DFT results

formula & space group & case & functional & remark & result & lab value \\
\hline
YInN2 & R-3m, no. 166 & - & PBEsol & - & mean electron effective mass 0.34 m_e & - \\
KNa2CuO2 & I4mm, no. 107 & - & HSE06 & - & calculated smallest direct gap 3.554 eV & - \\
CaAl6 & Pm-3m & - & MACE-MPA-0 (machine-learned potential) & - & formation energy 0.5 eV/atom & - \\
strontium monosilicide & Cmcm, no. 63 & - & LDA & doubtful & mean Fermi velocity 3.524 10⁵ m/s & - \\
NaCl-type strontium sulfide & - & - & SevenNet-l3i5+D3(BJ) (machine-learned potential) & - & volume 27 Å³/atom & volume = 27.26 Å³/atom (diffraction) \\
NaCl-type hafnium carbide & - & - & PBEsol & - & density of states within about 0.2 eV of the Fermi level 0.143 states/eV per atom; shear modulus (Hill average) 193.4 GPa; Young's modulus (Hill average) 463.0 GPa; elastic constant C11 552.5 GPa; elastic constant C12 105.6 GPa; elastic constant C44 175.7 GPa & shear modulus = 179 GPa (rock salt), Young's modulus = 424.4 GPa (NaCl type, 298 K, sample density 11.94 g/cm3, not fully dense), C11 = 500 GPa, C12 = 114 GPa (B1 NaCl, 298 K), C44 = 180 GPa \\
Ti2AlN & P63/mmc, no. 194 & - & MACE-MPA-0 (machine-learned potential) & - & volume 13 Å³/atom & - \\
CaPd2Si2 & I4/mmm & on the lattice of CaNi2Si2 & AM05 & - & density of states within about 0.2 eV of the Fermi level 0.529 states/eV per atom & - \\
cubic lithium sulfide & - & under uniaxial strain of -3% in the [111] direction & PBEsol & - & lattice constant a 5.621 Å; density 1.719 g/cm³; mean distance to the nearest neighbour 2.395 Å; shortest distance from Li to its first shell of neighbours 2.395 Å; longest distance from Li to its first shell of neighbours 2.447 Å; mean transverse strain 0.593 % & unstrained Li2S (Fm-3m): density = 1.66 g/cm³; unstrained Li2S (antifluorite, Fm-3m): a = 5.708 Å \\
WZrTi2N2 & Amm2 & - & PET-OMAD-S (machine-learned potential) & - & bulk modulus 222 GPa & - \\
famatinite Cu3SbS4 & - & +1.5% [110]/[001] shear strain & vdW-DF2 & - & density of states within about 0.2 eV of the Fermi level 0.523 states/eV per atom; energy relative to the unstrained cell 0.363 meV/atom; shear stress 0.343 GPa & - \\
VMo3N4 & P-6m2 & - & r2SCAN & - & bulk modulus 365 GPa & - \\